With HSE06, we obtain for Cd3BeS2Te2 (space group P3m1) (at 6 GPa) (remark: without LO-TO splitting) an ω_max(Γ) of 617 cm⁻¹. With HSE06, we obtain for W2Nb2CN (space group P3m1) (remark: without LO-TO splitting) an ω_max(Γ) of 665 cm⁻¹. With HSE06, we obtain for MgPt2Si (space group I4/mmm) an E_f of -0.7 eV per atom. Calculations on RaSr2Se3 (space group P-3m1) (-1% biaxial strain in the (11-20) plane) with PBEsol yield a min. optical phonon freq. at Γ (imag. as negative) of 59.30 cm⁻¹, an average electronic part of the relative permittivity of 5.477 and a static refractive index n(0) averaged over directions of 2.340. In the lab, unstrained HgTe (F-43m) shows a volume of 33.70 Å³/atom (diffraction). Calculations on cinnabar mercury(II) telluride (-2% biaxial strain in the (11-20) plane) with PET-OMAD-S (machine-learned potential) yield a mean atomic volume of 29 Å^3/atom. With r2SCAN, we obtain for Zr3MnO (space group Pm-3m) a lattice constant a of 4.449 angstrom, a mass density of 6.500 g/cc, an average nearest-neighbor distance of 2.409 angstrom, a minimum first-shell coordination distance d_min of O of 2.224 angstrom and a first-shell O bond distance (max.) of 2.224 angstrom. Calculations on ordered Sn0.5Si2.5N4 (space group Pm) with r2SCAN yield a mean atomic volume of 11 Å^3/atom. With r2SCAN, we obtain for orthorhombic strontium zirconium trioxide (space group Pnma) an average electronic part of the relative permittivity of 4.246 and a static refractive index n(0) averaged over directions of 2.061.